Calculated properties

PBE predicts that InGa2AlO6 (space group Cm) (+0.5% biaxial strain in the (100) plane) has a maximum first-shell In–neighbour separation r_max of 2.231 Å and an εzz (z normal to the (100) plane) of -0.606 %. PBE gives tetragonal ordered Cd0.8Hg0.2S (space group I-4m2) (+4.5% [100]/[001] shear strain) a mh* (harmonic average over directions) of 0.264 m₀, a strain energy of 4.212 meV atom⁻¹ and a shear stress σs of 1.147 GPa. PBEsol gives rocksalt tin monosulfide (constrained to the PbS lattice) a bulk modulus of 44 GPa. In the lab, SnS (Pnma) shows a bulk modulus of 36.6 GPa (synchrotron powder XRD under pressure). PBEsol gives orthorhombic copper zinc silicon sulfide (Cu2ZnSiS4) (space group Pmn2_1) (-2.4% equibiaxial strain in (001)) a maximum first-shell S–neighbour separation r_max of 2.318 Å and an εzz (z normal to the (001) plane) of 1.618 %. PW91 gives orthorhombic LiHfZr2 (space group Pmm2) (ε_[001] = +0.75%, uniaxial) a density of states N(E) averaged over approximately EF ± 0.2 eV of 1.226 states/eV per atom and a mean carrier speed at the Fermi energy of 2.483 10⁵ m/s. PBEsol predicts that BaPbO2 (space group R-3m) (remark: doubtful) has a volume of 23 Å3/atom. PBE predicts that monoclinic TaNbC (space group P2/m) has a calculated density of 11.24 g/cc, a mean nearest-neighbour (NN) spacing of 2.195 Å, a length of lattice vector a of 4.973 Å, a unit-cell edge length b of 3.130 Å, a c-axis length of 10.85 Å and a cell angle beta (conventional cell) of 90.03 deg. PBEsol predicts that CdAs2O6 (space group P-31m) has a volume of 11 Å3/atom. In experiments on it, the volume is 10.91 Å³/atom (293 K, diffraction).